Task: estimate the PBE0 result for cubic perovskite BaNbO3 [Pm-3m].
Answer: mean atomic volume 13.6 Å³ per atom
In the lab, it shows a volume of 13.18 Å³/atom (diffraction).

Task: estimate the DFT-r2SCAN result for ZnTi(BO3)2 [R-3].
Answer: mean atomic volume 9.1 Å³ per atom

Task: estimate the DFT-r2SCAN result for Tl3ScCl6 [P21/c].
Answer: mean atomic volume 30.3 Å³ per atom

Task: estimate the DFT (LDA) result for Sc2In3 [P4/m].
Answer: mean atomic volume 21.1 Å³ per atom

Task: estimate the DFT-r2SCAN result for Li9Zn2P2F7 [Imm2].
Answer: mean atomic volume 10.8 Å³ per atom

Task: estimate the DFT-r2SCAN result for TlNbO3 [C2/c].
Answer: mean atomic volume 15.1 Å³ per atom

Q: What does DFT-r2SCAN give for AsPSe3 [P3]?
A: The mean atomic volume is 26.8 Å³ per atom.

Task: estimate the DFT-r2SCAN result for MgCrN2 [R-3m].
Answer: mean atomic volume 9.2 Å³ per atom